r²SCAN predicts that LiMgAuSn (space group F-43m) has a density of states N(E) averaged over approximately EF ± 0.2 eV of 0.144 states/eV per atom.
GW (G₀W₀@PBE) predicts that AlGaIn4N6 (space group Cm, monoclinic) has a computed VBM–CBM gap of 1.2 eV.
LDA gives Cu6TaTi (space group Pmm2, orthorhombic) (shear strain of +3.6% between the [100] and [001] directions) a density of states N(E) averaged over approximately EF ± 0.2 eV of 0.496 states/eV per atom.
PBE gives HfO5W (space group Pmn21, orthorhombic) a computed VBM–CBM gap of 0.8 eV.
rev-vdW-DF2 predicts that C (carbon) (space group R-3m, rhombohedral) (biaxially strained by +1.2% in the (0001) plane) has a V/N of 9 A^3/atom. In the lab, unstrained C (Fd-3m) shows a volume of 5.67 Å³/atom (diffraction).
PBE gives pyrite-type iridium oxide an E_f of -0.7 eV per atom. Experiment gives IrO2 (P42/mnm) a formation enthalpy of -249.4 kJ/mol.
HSE06@PBE predicts that Ga2SeTe (space group P3m1, trigonal) (biaxially strained by -1.6% in the (0001) plane) has a computed VBM–CBM gap of 1.3 eV. As measured, GaTe0.5Se0.5 (alloy, monoclinic, C2/m) has a band gap of 1.8 eV (nanostructure, photoluminescence).
PBE predicts that B4Fe2MnNi (space group Pm, monoclinic) has a net magnetization of 0.4 μ_B/atom.
PBEsol gives C4Nb3Zr3 (space group P3m1, trigonal) a ρ_calc of 7.030 g/cm^3, an average nearest-neighbor distance ⟨dNN⟩ of 2.203 Å, an a-axis length of 3.212 Å, a unit-cell edge length c of 15.87 Å and a mean first-shell distance at the Nb site of 2.204 Å.
r2SCAN+D4 predicts that AsIn2P (space group P3m1, trigonal) (remark: without LO-TO splitting) has a highest-frequency Γ mode without LO–TO splitting of 331 cm⁻¹.
PET-OMat-S (machine-learned potential) gives cubic barium titanate (space group Pm-3m, cubic) (biaxially strained by +1.6% in the (001) plane) a V/N of 13 A^3/atom. Experimentally, unstrained BaTiO3 (Pm-3m) has a volume of 12.87 Å³/atom (diffraction).
r²SCAN gives CdSc2SnO6 (space group P-6m2) a ρ_calc of 5.251 g/cm^3, an average nearest-neighbor distance ⟨dNN⟩ of 2.042 Å, an a-axis length of 3.526 Å, a unit-cell edge length c of 12.25 Å and a mean distance between the scandium site and the 6 closest atoms of 2.241 Å.
PBEsol predicts that W3Mo2Si10 (space group C2/m) (+1% uniaxial strain along [001]) has an a-axis length of 8.439 Å, a b-axis lattice constant of 3.191 Å, a unit-cell edge length c of 15.15 Å, a ρ_calc of 8.444 g/cm^3, an average nearest-neighbor distance ⟨dNN⟩ of 2.591 Å and a shortest Si–X distance (X in the first shell) of 2.580 Å.
SevenNet-0 (machine-learned potential) predicts that Pb2HfZrO6 (space group R3m) has a V/N of 15 A^3/atom.
B3LYP gives CaF4Sr (space group R-3m, rhombohedral) a computed VBM–CBM gap of 9.4 eV.
optB88-vdW gives Cd10SSe9 (space group Cm, monoclinic) (shear strain of +1.5% between the [010] and [100] directions) an effective mass of electrons of 0.06 m0.
PBEsol predicts that BaHf2O6Sr (space group Cmmm, orthorhombic) has an a-axis length of 8.209 Å, a b-axis lattice constant of 8.253 Å, a unit-cell edge length c of 4.149 Å, a ρ_calc of 8.009 g/cm^3, an average nearest-neighbor distance ⟨dNN⟩ of 2.207 Å and a shortest Ba–X distance (X in the first shell) of 2.769 Å.
PBEsol gives C2Si7Sn3 (space group P3m1, trigonal) (at p = 6 GPa) a V/N of 19 A^3/atom.
GW (G₀W₀@PBEsol) gives wurtzite MgS (space group P63mc) a computed minimum direct band gap of 5.059 eV.
MACE-MPA-0 (machine-learned potential) gives Al3C6Hf4 (space group P63/mmc, hexagonal) a V/N of 12 A^3/atom.
PBEsol gives TlGaTi2S6 (space group Pmm2) (-1% uniaxial strain along [100]) an elastic strain energy of 0.552 meV per atom and a uniaxial stress (tension positive) of -0.807 GPa.
Stillinger-Weber (force field) predicts that a freestanding sheet of WTe2 (tungsten ditelluride) (uniaxial strain of -0.8% in the sheet plane, transverse to the shortest primitive vector) has a lowest zone-center optical phonon frequency (negative if imaginary) of 111.2 cm⁻¹.
PBE gives AgCo (space group P-3m1, trigonal) (at the lattice parameters of CoCu) a density of states N(E) averaged over approximately EF ± 0.2 eV of 0.558 states/eV per atom, an average Fermi velocity of 4.673 10⁵ m/s, a degree of spin polarisation around EF of -50.33 %, a maximum atom-resolved spin moment of 1.576 μB, a direction-averaged Drude plasma frequency of 6.718 eV and a free-carrier plasma energy in the ab plane of 7.096 eV.
SevenNet-l3i5+D3(BJ) (machine-learned potential) gives bulk Janus 3R-MoSSe (+3% [11-20] uniaxial strain, lateral dimensions fixed) an elastic strain energy of 7.926 meV per atom and a uniaxial stress (tension positive) of 4.485 GPa.